DFT results

Experimentally, unstrained BaSiN2 (Cmce) has a volume of 15.09 Å³/atom (150 K, diffraction). At the SCAN level, BaSiN2 (space group I-42d) (+2.4% biaxial strain in the (110) plane) shows a mean atomic volume of 15 Å³/atom.
According to DFT-r2SCAN, In<sub>4</sub>NP<sub>2</sub>Sb (space group P-4m2, #115) has a mean atomic volume of 25 Å³/atom.
Experiment gives IrO2 (P42/mnm) a volume of 10.68 Å³/atom (diffraction). According to optB88-vdW, rutile-type IrO<sub>2</sub> has a mean atomic volume of 11 Å³/atom.
At the DFT-PBEsol level, CrNb<sub>5</sub> (space group Cmmm, #65) shows a mean atomic volume of 16 Å³/atom.
At the DFT-HSE06 level, ZnH<sub>4</sub>O<sub>2</sub>BrCl (space group Cm, #8) shows a mean atomic volume of 14 Å³/atom.
As measured, TiO2 (Pnma) at ambient pressure has a volume of 11.43 Å³/atom (diffraction). At the r²SCAN+rVV10 level, ramsdellite TiO<sub>2</sub> (at 20 gigapascals) shows a mean atomic volume of 9 Å³/atom.
In experiments on MgO (Fm-3m), the volume is 9.35 Å³/atom (300 K, diffraction). According to DFT-PBEsol, wurtzite MgO has a mean atomic volume of 12 Å³/atom.
According to DFT-HSE06, Zn<sub>2</sub>BeTe<sub>3</sub> (space group P3m1, #156) (at 1 gigapascals) has a mean atomic volume of 26 Å³/atom.
At the Stillinger-Weber (force field) level, Hg<sub>2</sub>Cd<sub>4</sub>Se<sub>2</sub>TeS<sub>3</sub> (space group C2, #5) (at 6 gigapascals) shows a mean atomic volume of 25 Å³/atom.
According to DFT-r2SCAN, SrMnSnSb (space group Cmcm) has a mean atomic volume of 29 Å³/atom.
According to DFT (LDA), Be<sub>2</sub>SSe (space group I-42d, #122) (at 5 gigapascals) has a mean atomic volume of 14 Å³/atom.
According to DFT-HSE06, GaPt<sub>2</sub>Ca<sub>2</sub> (space group C2/m, #12) has a mean atomic volume of 21 Å³/atom.
According to DFT-r2SCAN, InCuGeS<sub>4</sub> (space group I-4, #82) has a mean atomic volume of 22 Å³/atom.
According to optB88-vdW, HfSeTe (space group P3m1) has a mean atomic volume of 29 Å³/atom.
According to DFT-PBEsol, AgRh<sub>3</sub> (space group Cmmm, #65) has a mean atomic volume of 14 Å³/atom.
Measurements on In2Au (Fm-3m) find a volume of 22.91 Å³/atom (diffraction). At the DFT (LDA) level, In<sub>2</sub>Au (space group Fm-3m, #225) shows a mean atomic volume of 23 Å³/atom.
When unstrained ZnS (P63mc) is measured, the volume is 19.81 Å³/atom (diffraction). At the DFT-r2SCAN level, ZnS (space group P3m1) (-1% biaxial strain in the (10-10) plane) shows a mean atomic volume of 19 Å³/atom.
At the optPBE-vdW level, KNaBa2Br6 (space group R3) (+1.5% biaxial strain in the (0001) plane) shows a mean atomic volume of 40 Å³/atom.
At the MACE-MPA-0 (machine-learned potential) level, BaAuNaTeSe (space group P2, #3) (-2.4% uniaxial strain parallel to [010]) shows a mean atomic volume of 34 Å³/atom.
Experimentally, unstrained LaNbO4 (C2/c) has a volume of 13.95 Å³/atom (diffraction). According to PET-OMAD-S (machine-learned potential), fergusonite LaNbO4 (space group C2/c) (+1.2% biaxial strain in the (001) plane) has a mean atomic volume of 14 Å³/atom.
According to MACE-MPA-0 (machine-learned potential), TiSn<sub>2</sub>O<sub>4</sub> (space group P-3m1, #164) has a mean atomic volume of 17 Å³/atom.
According to HSEsol, ZnHg<sub>2</sub>Se<sub>3</sub> (space group P3m1, #156) has a mean atomic volume of 26 Å³/atom.
At the DFT-PBEsol level, In<sub>5</sub>Mg<sub>3</sub>Ir<sub>4</sub> (space group P-43m, #215) shows a mean atomic volume of 21 Å³/atom.
According to PET-OMat-S (machine-learned potential), Ru<sub>2</sub>Re (space group P6<sub>3</sub>/mmc, #194) has a mean atomic volume of 14 Å³/atom.